Calculated properties

We ran r2SCAN meta-GGA on BeAlB [F4̄3m] and found that its magnetization M is 0.00 μB per atom. When Cs₂LiYBr₆ [Fm3̄m] is calculated with r2SCAN+rVV10, the magnetization M is 0.00 μB per atom. When CaPtSi [P2₁3] is calculated with r2SCAN meta-GGA, the magnetization M is 0.00 μB per atom. When KSc₂F₇ [Cmmm] is calculated with r2SCAN meta-GGA, the magnetization M is 0.00 μB per atom. When CsPbBr3 [Cmcm] is calculated with r2SCAN+rVV10, the magnetization M is 0.00 μB per atom. When KSbS₂ [C2/c] is calculated with r2SCAN+rVV10, the magnetization M is 0.00 μB per atom. We ran r2SCAN meta-GGA on CoNi [R3̄m] and found that its magnetization M is 1.28 μB per atom. When CoNi (alloy, Fm-3m) is measured, the saturation moment per atom is 1.235 μB (magnetic induction). We ran r2SCAN+D4 on α-TiNBr [Pmmn] and found that its magnetization M is 0.00 μB per atom. When γ-TiAl [P4/mmm] is calculated with r2SCAN meta-GGA, the magnetization M is 0.00 μB per atom. We ran r2SCAN+rVV10 on YPtSb [F-43m] and found that its magnetization M is 0.00 μB per atom. We ran r2SCAN+rVV10 on RbPbBr₃ [Cmcm] and found that its magnetization M is 0.00 μB per atom. We ran r2SCAN+rVV10 on KAg₂TaSe₄ [Ama2] and found that its magnetization M is 0.00 μB per atom. We ran r2SCAN meta-GGA on L21 Fe₂NbAl and found that its magnetization M is 0.00 μB per atom. We ran r2SCAN meta-GGA on YCuSe2 [R3m] and found that its magnetization M is 0.00 μB per atom. When Rb₂GeF₆ [P3̄m1] is calculated with r2SCAN meta-GGA, the magnetization M is 0.00 μB per atom. When PtHg [P4/mmm] is calculated with r2SCAN meta-GGA, the magnetization M is 0.00 μB per atom. When LaCuCdP₂ [P3m1] is calculated with BEEF-vdW, the magnetization M is 0.00 μB per atom. When Heusler Ni₂HfAl [Fm3̄m] is calculated with r2SCAN meta-GGA, the magnetization M is 0.00 μB per atom. We ran r2SCAN meta-GGA on KGaO₂ [R3̄m] and found that its magnetization M is 0.00 μB per atom. When Ba2BiI [R-3m] is calculated with r2SCAN+rVV10, the magnetization M is 0.00 μB per atom. When KLiSe [P4/nmm] is calculated with r2SCAN meta-GGA, the magnetization M is 0.00 μB per atom. When CeAlSi₂ [P3̄m1] is calculated with r2SCAN meta-GGA (remark: the magnetic order is undecided), the magnetization M is 0.25 μB per atom. We ran r2SCAN meta-GGA on Heusler Ni₂ZrAl and found that its magnetization M is 0.00 μB per atom. When NaSbSe₂ [C2/c] is calculated with r2SCAN+rVV10, the magnetization M is 0.00 μB per atom. When trigonal K₂GeF₆ is calculated with r2SCAN meta-GGA, the magnetization M is 0.00 μB per atom. We ran DFT (PBEsol) on double perovskite Cs₂NaLuCl₆ and found that its magnetization M is 0.00 μB per atom. When AgZn₃ [P6₃/mmc] is calculated with r2SCAN meta-GGA, the magnetization M is 0.00 μB per atom. When Ta₄FeSi [P4/mcc] is calculated with r2SCAN meta-GGA, the magnetization M is 0.00 μB per atom. We ran r2SCAN meta-GGA on double perovskite Ba₂LuNbO₆ and found that its magnetization M is 0.00 μB per atom. We ran r2SCAN+rVV10 on Cs₂HfF₆ [P3̄m1] and found that its magnetization M is 0.00 μB per atom. When fluorite-type ScH2 [Fm-3m] is calculated with r2SCAN meta-GGA, the magnetization M is 0.00 μB per atom. We ran r2SCAN meta-GGA on SrZnIn₃ [I4mm] and found that its magnetization M is 0.00 μB per atom.